DFT results

Ba$_2$CoCu$_2$O$_2$S$_2$ (No. 139) by PBEsol => mean density of states in a window of roughly ±0.2 eV centred on E$_F$ 0.361 states/eV per atom, spin polarisation of the electronic states near the Fermi level -55.33 %, largest on-site spin moment 1.801 Bohr magnetons; vs experiment: ordered moment = 4.45 μB (for Co, powder neutron diffraction)